| crystal | symmetry | case | theory | remark | calculated bandgap [eV] | expt. |
|---|---|---|---|---|---|---|
| CsYHgSe3 | Cmcm | - | vdW-DF3-opt2 | - | 1.3 | optical gap 2.54 eV (orthorhombic, single crystal, (001) face) |
| orthorhombic cesium lead bromide | - | - | HSEsol | - | 2.5 | - |
| NASICON-type RbTi2(PO4)3 | - | - | HSEsol | - | 4.6 | - |
| ThSi2-type barium digermanide | - | - | GGA-PBEsol | - | 0.0 | BaGe2 (orthorhombic, Pnma): band gap 1.0 eV |
| wolframite-type magnesium tungstate | - | structure relaxed at the r²SCAN level | G0W0 from r²SCAN | - | 5.5 | optical gap 4.17 eV (at an unstated temperature, by ultraviolet–visible spectroscopy, on a sample made by solid-state reaction) |
| KNb3O8 | Cmcm | on the r2SCAN structure | PBE0 | - | 4.9 | optical gap 3.7 eV (at an unstated temperature, on a powder) |
| Ba2NiWO6 | Fm-3m | - | PBE+D3 | - | 1.6 | band gap 3.2 eV (powder, UV-visible diffuse reflectance) |
| orthorhombic silver niobate | Pbcm | - | HSE06+D3 | - | 3.2 | band gap 2.8 eV (polycrystal, UV-vis absorption) |
| Na2ZnSn2S6 | Fdd2 | on the r2SCAN+rVV10 structure | HSE06 hybrid DFT | - | 2.8 | band gap 2.71 eV (orthorhombic) |
| russellite bismuth tungstate | - | - | DFT-LDA | - | 1.9 | - |
| zinc phosphorus trisulfide (Zn2P2S6) | C2/m | r2SCAN+rVV10 optimized structure | G0W0 from r²SCAN, plus r²SCAN's shift by spin-orbit coupling | - | 3.5 | optical gap 3.4 eV |
| antimony telluroiodide (SbTeI) | C2/m | - | AM05 | - | 0.9 | SbTeI (phase not stated): optical gap 1.25 eV (along c, light polarised E parallel to c) |
| Li2MoO3(TeO3) | P21/c | - | r²SCAN0 | - | 5.3 | - |
| Cs3Cu2I5 | Pnma | r2SCAN+rVV10 optimized structure | HSE06 hybrid DFT | - | 3.9 | optical gap 4.1 eV (300 K, lowest peak of the photoluminescence excitation spectrum) |
| monoclinic gallium telluride | C2/m | r2SCAN+rVV10 optimized structure | DD-RSH-CAM with spin-orbit coupling | - | 1.8 | band gap 1.8 eV (layered, 0 K) |
| chalcopyrite cadmium germanium phosphide | I-42d | structure relaxed at the r²SCAN level | QSGW with the vertex | - | 1.7 | band gap 1.72 eV |
| Mn7SiO12 | I41/acd | - | HSE06+D3 | D3 may have made this false | 1.8 | - |
| cotunnite (lead chloride) | Pnma | - | HSE06 hybrid DFT | - | 4.8 | band gap 4.88 eV (orthorhombic, 298 K) |
| Ba3Tb2P4S16 | Pbcn | structure relaxed at the r²SCAN level | LC-ωPBE | 4f levels left out | 8.5 | - |
| delta-cesium lead iodide | - | - | HSEsol | - | 3.1 | - |
| spinel manganese ferrite | - | r2SCAN+U relaxed structure | PBEsol-1/2 | - | 0.7 | MnFe2O4 (Fd-3m): band gap 1.5 eV (nanostructure, 6 nm, diffuse reflectance) |
| chalcopyrite ZnSnP2 | I-42d | - | r²SCAN+rVV10, corrected for spin-orbit coupling | - | 1.3 | band gap 1.62 eV |
| Ba3Gd2P4S16 | Pbcn | - | HSE06+D3 | - | 3.4 | - |
| monoclinic HfO2 | P21/c | - | GGA-PBEsol | - | 3.9 | band gap 5.8 eV (monoclinic) |
| thortveitite-type manganese pyrophosphate | - | - | HSEsol | - | 5.2 | - |
| Bi2CdS4 | C2/m | r2SCAN+rVV10 optimized structure | HISS | - | 2.3 | - |
| c-zirconium(IV) nitride | - | - | HSE06+D3 | - | 1.6 | band gap 1.6 eV (cubic (c-Zr3N4)) |
| chalcopyrite lithium gallium telluride | - | - | r²SCAN0 | - | 3.4 | band gap 2.31 eV (chalcopyrite) |
| cesium silver bismuth chloride double perovskite | Fm-3m | - | B3LYP | - | 3.3 | band gap 2.77 eV (elpasolite (double perovskite), powder, indirect) |
| europium manganite (EuMnO3) | Pnma | - | HSE06+D3 | - | 1.6 | - |
| Pb3Bi(PO4)3 | Cc | - | rev-vdW-DF2 | - | 3.7 | - |
| CsErZnSe3 | Cmcm | on the r2SCAN+rVV10 structure | G0W0 from HSE06 | 4f levels left out | 4.0 | optical gap 2.56 eV (for the face normal to the 10.9 Å axis, at an unstated temperature, by optical absorption, on a single crystal) |